Computed values

Ta2Nb2CN3 (space group C2/m), (010) surface, 6.0 Å film
functional: PBE
work function: 4.04 eV

tetragonal Al<sub>2</sub>NiRh (space group P4/mmm), neutral Ni antisite on the Rh site, cell size N<sub>atoms</sub> = 32
functional: PBEsol
average outward displacement of the defect's nearest neighbors: -0.028 Å
largest displacement magnitude among host-lattice atoms: 0.042 Å

CsRbSiBrI5 (space group Imm2), (010) surface, 4.0 Å film
functional: PBEsol
IP: 5.49 eV

AlCu<sub>3</sub>In<sub>2</sub>O<sub>6</sub>, (100) thin film, slab thickness of about 14 Å, indexed in the ordered cell, O atoms nearest the surface replaced with Se
functional: r2SCAN
work function: 4.76 eV

GeP, substitutional Si impurity at the P site (site 1 of 3) in a sheet, substituted fraction x = 1/18
functional: PBE
total magnetization of the cell: 1 μB
highest spin moment of any atom: 0.630 μB

tetragonal Ge<sub>3</sub>Si<sub>2</sub>Sn (space group I-4m2), neutral Ge vacancy defect (next to 4 Si), 54-atom supercell, elemental reference states
functional: SevenNet-0 (machine-learned potential)
E<sub>f</sub>: 2.32 eV

orthorhombic InN<sub>3</sub>ScY (space group Imm2), substitutional Si impurity at the In site, -1% biaxial strain in the (100) plane, 1/5 doping
functional: PBE
a: 3.311 Å
unit cell dimension b: 3.355 Å
unit-cell parameter c: 14.03 Å
average distance from the impurity site to the 6 nearest atoms: 2.107 Å
lattice volume change on a per-atom basis: -0.251 %

theta-TaN (space group P-6m2), (11-20) surface, 8.8 Å film
functional: r2SCAN
mean density of states in a window of roughly ±0.2 eV centred on E<sub>F</sub>: 0.476 states/eV per atom

VSi3C4 (space group P3m1)
functional: HSE06
highest spin moment of any atom: 0.807 μB

trigonal Al<sub>3</sub>Cu<sub>2</sub> (space group P-3m1), (10-10) surface, t<sub>film</sub> = 14.4 Å
functional: r2SCAN
remark: doubtful: it includes the strain energy of another functional's geometry
specific surface energy: 1.62 J m-2

cubic C<sub>4</sub>Mo<sub>3</sub>Si (space group P-43m)
functional: PBE
crystal density: 6.123 g/cc
⟨d<sub>NN</sub>⟩: 1.945 Å
a: 4.621 Å
mean nearest-neighbour (NN) distance of silicon for a coordination number of 4: 1.886 Å
mean nearest-neighbour (NN) distance of molybdenum for a coordination number of 4: 2.042 Å

tetragonal AlAs (space group I-4m2), at a (001) biaxial strain of +1.5%
functional: HSE06+D3(BJ)
computed largest energy gap near the Fermi level: 2.305 eV
computed E<sub>LUMO</sub> − E<sub>HOMO</sub>: 2.305 eV
lab value: unstrained AlAs (phase not stated): band gap = 2.24 eV (4 K)

orthorhombic BaCl<sub>2</sub>
functional: rev-vdW-DF2
computed minimum direct band gap: 4.963 eV

InI (space group Cmcm), (100) surface, 4.7 Å film
functional: LDA
IP: 5.72 eV

monoclinic As<sub>5</sub>In<sub>6</sub>P (space group Cm), neutral As vacancy defect (site 2 of 5), 36-atom supercell, elemental reference states
functional: SevenNet-0+D3(BJ) (machine-learned potential)
E<sub>f</sub>: 1.35 eV

zinc-blende GaN (space group F-43m)
functional: PET-OMat-S (machine-learned potential)
formation energy from the elements: -0.52 eV/atom
lab value: GaN (P63mc): formation enthalpy = -130 kJ/mol (a quantity whose measured values have been debated)

tetragonal S<sub>2</sub>Si (space group I-42d), (110) surface, t<sub>film</sub> = 9.5 Å
functional: LDA
specific surface energy: 0.82 J m-2

tetragonal SiTiY (space group P4/nmm), (100) surface, t<sub>film</sub> = 8.1 Å
functional: PBE
mean density of states in a window of roughly ±0.2 eV centred on E<sub>F</sub>: 0.961 states/eV per atom
spin polarization near E<sub>F</sub>: -8.03 %
highest spin moment of any atom: 0.550 μB

fcc Au, (111) surface, t<sub>film</sub> = 16.5 Å
functional: PBEsol
work function: 5.37 eV
lab value: work function = 5.31 eV ((111) face)

orthorhombic As<sub>3</sub>Ga<sub>2</sub>In<sub>3</sub>P<sub>2</sub> (space group Imm2)
functional: PBE+D3(BJ)
volume per atom: 25.2 Å3/atom

hexagonal In<sub>5</sub>Mg (space group P-62m), (10-10) surface, t<sub>film</sub> = 15.1 Å
functional: AM05
remark: doubtful: the k-mesh, or the interpolation on it, may be too coarse
mean density of states in a window of roughly ±0.2 eV centred on E<sub>F</sub>: 0.430 states/eV per atom

3R-MoSSe (space group R3m), sheet, 1 layer
functional: HSE06
remark: doubtful
electron affinity (EA): 4.16 eV

rhombohedral CdGe<sub>2</sub>Li<sub>2</sub>Si (space group R3m), substitutional Zn impurity at the Li site (site 2 of 2), substituted fraction x = 1/8
functional: TPSS
mean density of states in a window of roughly ±0.4 eV centred on E<sub>F</sub>: 0.241 states/eV per atom

rhombohedral CuZn (space group R-3m), (11-20) surface, t<sub>film</sub> = 5.2 Å
functional: PBEsol
computed energy band gap: 0.00 eV
lab value: bulk CuZn (Pm-3m): band gap = 0 eV (metallic, no gap)

tetragonal LaNbO<sub>8</sub>Si<sub>2</sub> (space group I-4m2), (100) surface, t<sub>film</sub> = 10.3 Å
functional: LDA
electron affinity (EA): 4.79 eV

rhombohedral Bi<sub>2</sub>GaIn (space group R3m), substitutional Se impurity at the Bi site (next to 3 Ga and 1 In), Se doping level: 7.14%
functional: LDA
a: 4.558 Å
unit-cell parameter c: 22.32 Å
average distance from the impurity site to the 4 nearest atoms: 2.670 Å
lattice volume change on a per-atom basis: -0.905 %

orthorhombic Ge<sub>2</sub>PdPt (space group Pmn2<sub>1</sub>)
functional: PET-OMat-S (machine-learned potential)
formation energy from the elements: -0.47 eV/atom

NiAs-type CrTe (space group P6<sub>3</sub>/mmc), (10-10) surface, t<sub>film</sub> = 7.1 Å
functional: PBEsol
remark: doubtful
mean density of states in a window of roughly ±0.2 eV centred on E<sub>F</sub>: 0.293 states/eV per atom
spin polarization near E<sub>F</sub>: 86.51 %

Bi2O2Se (space group I4/mmm), (101) surface, 3.7 Å film
functional: r2SCAN
computed minimum direct band gap: 2.349 eV

Li2TaSbN4 (space group C2/m), (010) surface, 7.7 Å film
functional: PBE
specific surface energy: 1.64 J m-2

triclinic SSeSn (space group P1), two-dimensional crystal, layer count 1
functional: PBE+D3(BJ)
remark: doubtful
electron affinity (EA): 5.21 eV

diamond-cubic Ge (space group Fd-3m), neutral H in an interstitial position, 32-atom supercell, elemental reference states
functional: LDA
remark: doubtful: it includes the strain energy of another functional's geometry
E<sub>f</sub>: 0.95 eV